First-principles data

InTaO4 (space group Cmmm); PET-OMat-S (machine-learned potential); volume 12.8 Å³/atom; vs lab value: InTaO4 (P2/c): volume 11.98 Å³/atom (diffraction)
HfGe2TiO8 (space group Imm2); TASK; theoretical band gap 2.68 eV
Sr2BiSbO6 (space group R-3); WC; theoretical smallest direct gap 2.866 eV
CsAgBr2 (space group R-3m); GGA-PBEsol; static dielectric constant 9.2
Pd3Pt5B4 (space group Cm); WC (remark: doubtful: it includes the strain energy of another functional's geometry); formation energy -0.27 eV/atom
Pb2Sb2O4IBr (space group Pm); HSE06 hybrid DFT; volume 24.4 Å³/atom
In4GaP2Sb3 (space group R3m); SevenNet-l3i5+D3(BJ) (machine-learned potential); volume 29.8 Å³/atom
BaLaZn2Ge2 (space group P-3m1); r2SCAN meta-GGA; phonon-limited resistivity at 300 K 113.1 μΩ cm
In2GaTe2Se (space group P-3m1), -1.5% biaxial strain in the (11-20) plane; optPBE-vdW; energy relative to the unstrained cell 2.490 meV/atom; mean in-plane stress, positive in tension -0.990 GPa
ZrTiRu (space group I4mm); r2SCAN+SOC; formation energy -0.47 eV/atom
IrAlS (space group Pmn21); GGA-PBEsol; volume 16.0 Å³/atom
Y3ScIr4 (space group P4/mmm); PET-OMat-S (machine-learned potential); lowest optical phonon at the zone centre (negative if imaginary) 52.48 cm⁻¹
KO (space group C2/m); HSE06 hybrid DFT; theoretical band gap 3.66 eV
zircon-type LuVO4 (space group I41/amd), +2.4% uniaxial strain along [001], other dimensions held; r2SCAN meta-GGA; mean distance to the nearest neighbour 1.803 Å; shortest distance from O to its first shell of neighbours 1.713 Å; longest distance from O to its first shell of neighbours 1.713 Å
NbVMo (space group P3m1); HSE06 hybrid DFT; formation energy -0.05 eV/atom
GaNbO4 (space group I-4), on the lattice of GaVO4; GGA-PBEsol; mean distance to the nearest neighbour 1.821 Å; mean distance from the Nb site to its 4 nearest neighbours 1.835 Å
rock-salt PbTe, +1.2% uniaxial strain along [111]; GGA-PBEsol; energy relative to the unstrained cell 0.604 meV/atom; uniaxial stress, positive in tension 0.487 GPa
TaAu3 (space group I4/mmm); SCAN; density of states within about 0.2 eV of the Fermi level 0.332 states/eV per atom; mean Fermi velocity 6.136 10⁵ m/s
Ba2Zn2O2SeTe (space group P3m1); GGA-PBEsol; elastic Debye temperature 238.3 K
Tl2PdHgI6 (space group C2/m); GGA-PBEsol; theoretical smallest direct gap 1.219 eV
Sr4S3O (space group C2/m); GGA-PBEsol; theoretical band gap 1.99 eV
CuInSe2 (space group P3m1); PET-OMat-S (machine-learned potential); volume 25.4 Å³/atom; vs lab value: CuInSe2 (I-42d): volume 24.30 Å³/atom (293 K, diffraction)
ZrRh2 (space group P63/mmc); N12; formation energy -0.73 eV/atom
VCu2 (space group Cmcm); rev-vdW-DF2 (remark: doubtful: it includes the strain energy of another functional's geometry); formation energy 0.17 eV/atom
DyWO4 (space group Cmmm); GGA-PBEsol; formation energy -2.62 eV/atom
Be2Zn3CdSe3STe2 (space group P1); PET-MAD-S 1.6+D3(BJ) (machine-learned potential); bulk modulus 61 GPa
CsRbGeBr4 (space group I4mm); MACE-MPA-0+D3(BJ) (machine-learned potential); lowest optical phonon at the zone centre (negative if imaginary) 30.30 cm⁻¹
NbRuRhGa (space group F-43m); HSE06 hybrid DFT; volume 14.6 Å³/atom
Pt3Se2S6 (space group P1); LAK (remark: doubtful: it includes the strain energy of another functional's geometry); formation energy -0.17 eV/atom
InGa5Se5S (space group Cm); PET-OMAD-S+D3(BJ) (machine-learned potential); bulk modulus 38 GPa
HgPb3S2Se2 (space group Pmm2); PET-OMAD-S (machine-learned potential); bulk modulus 55 GPa
YSc2InN4 (space group Pmm2), +2% biaxial strain in the (010) plane; SevenNet-0 (machine-learned potential); energy relative to the unstrained cell 9.233 meV/atom; mean in-plane stress, positive in tension 5.650 GPa